{"formula": "YOCl (yttrium oxychloride)", "sg": "R-3m, no. 166", "xc": "DD-RSH-CAM", "calculated widest band gap in the vicinity of the Fermi level [eV]": 7.550, "calculated gap between the highest occupied and lowest unoccupied levels [eV]": 7.550}
{"formula": "BaY2O4 (barium yttrium oxide)", "sg": "Cmcm, no. 63", "case": "lanthanum on the barium site, on 1 of 4 sublattice sites", "xc": "HSE", "calculated widest band gap in the vicinity of the Fermi level [eV]": 4.001, "calculated gap between the highest occupied and lowest unoccupied levels [eV]": 0.000}
{"formula": "Nb2O5 (niobium(V) oxide)", "sg": "C2/m, no. 12", "case": "chromium on the niobium site, on 1 of 8 sublattice sites", "xc": "WC", "remark": "doubtful", "calculated widest band gap in the vicinity of the Fermi level [eV]": 0.960, "lab value": "undoped Nb2O5 (amorphous): band gap 3.4 eV"}
{"formula": "In2S3 (indium(III) sulfide)", "sg": "P1, no. 1", "xc": "HISS", "calculated widest band gap in the vicinity of the Fermi level [eV]": 2.164, "calculated gap between the highest occupied and lowest unoccupied levels [eV]": 2.164, "lab value": "In2S3 (β, I41/amd): band gap 2.0 eV"}
{"formula": "chalcopyrite cadmium tin arsenide", "xc": "r2SCAN0", "remark": "doubtful", "calculated widest band gap in the vicinity of the Fermi level [eV]": 0.895, "calculated gap between the highest occupied and lowest unoccupied levels [eV]": 0.895, "lab value": "band gap 0.26 eV (chalcopyrite, 0 K)"}
{"formula": "Al7P4As3", "sg": "P1, no. 1", "case": "neutral phosphorus vacancy defect (site 2 of 2), supercell of 28 atoms", "xc": "revM06", "remark": "doubtful", "calculated widest band gap in the vicinity of the Fermi level [eV]": 1.554}
{"formula": "Ag3HfF7", "sg": "Cm, no. 8", "case": "chlorine on the fluorine site (site 2 of 5), 3.57% Cl substitution", "xc": "HSE", "calculated widest band gap in the vicinity of the Fermi level [eV]": 3.100, "calculated gap between the highest occupied and lowest unoccupied levels [eV]": 3.100}
{"formula": "Cu6TaNbSe8", "sg": "I-4m2", "case": "Sb substituting for Se (next to 3 Cu and 1 Ta), 1 in 16", "xc": "DD-r2SCANH", "calculated widest band gap in the vicinity of the Fermi level [eV]": 1.505, "calculated gap between the highest occupied and lowest unoccupied levels [eV]": 0.000}
{"formula": "ordered AlAs0.2Sb0.8", "sg": "I-4, no. 82", "case": "bismuth on the antimony site, on 1 of 16 sublattice sites", "xc": "DD-r2SCANH", "calculated widest band gap in the vicinity of the Fermi level [eV]": 1.913, "calculated gap between the highest occupied and lowest unoccupied levels [eV]": 1.913}
{"formula": "BaSrGeS4", "sg": "P2_1/m, no. 11", "xc": "r2SCAN+SOC", "calculated widest band gap in the vicinity of the Fermi level [eV]": 2.960, "calculated gap between the highest occupied and lowest unoccupied levels [eV]": 2.960}
{"formula": "B20 RuGe", "sg": "P213", "case": "Sn substituting for Ge, 25% Sn", "xc": "HSE03", "calculated widest band gap in the vicinity of the Fermi level [eV]": 0.363, "calculated gap between the highest occupied and lowest unoccupied levels [eV]": 0.363, "lab value": "undoped RuGe (B20 cubic, P213): band gap 0.15 eV (ceramic, electrical resistivity)"}
{"formula": "B6As5Sb", "sg": "Pm", "case": "Al substituting for B (site 6 of 6), 1 in 24", "xc": "HSE", "calculated widest band gap in the vicinity of the Fermi level [eV]": 1.480, "calculated gap between the highest occupied and lowest unoccupied levels [eV]": 1.480}
{"formula": "Li2MgCdBi2", "sg": "P-4m2", "xc": "HISS", "calculated widest band gap in the vicinity of the Fermi level [eV]": 0.632, "calculated gap between the highest occupied and lowest unoccupied levels [eV]": 0.632}
{"formula": "RbLiCdS2", "sg": "C2/m, no. 12", "case": "neutral lithium vacancy defect, supercell of 30 atoms", "xc": "rev-vdW-DF2", "calculated widest band gap in the vicinity of the Fermi level [eV]": 1.796, "calculated gap between the highest occupied and lowest unoccupied levels [eV]": 0.000}
{"formula": "TeAsI", "sg": "C2/m", "case": "Sb substituting for As, 1 in 12", "xc": "GW (G₀W₀@PBEsol)", "calculated widest band gap in the vicinity of the Fermi level [eV]": 0.917, "calculated gap between the highest occupied and lowest unoccupied levels [eV]": 0.917}
{"formula": "AgIn4AlTe8", "sg": "P-42m", "xc": "GGA-PBEsol", "calculated widest band gap in the vicinity of the Fermi level [eV]": 0.417, "calculated gap between the highest occupied and lowest unoccupied levels [eV]": 0.417}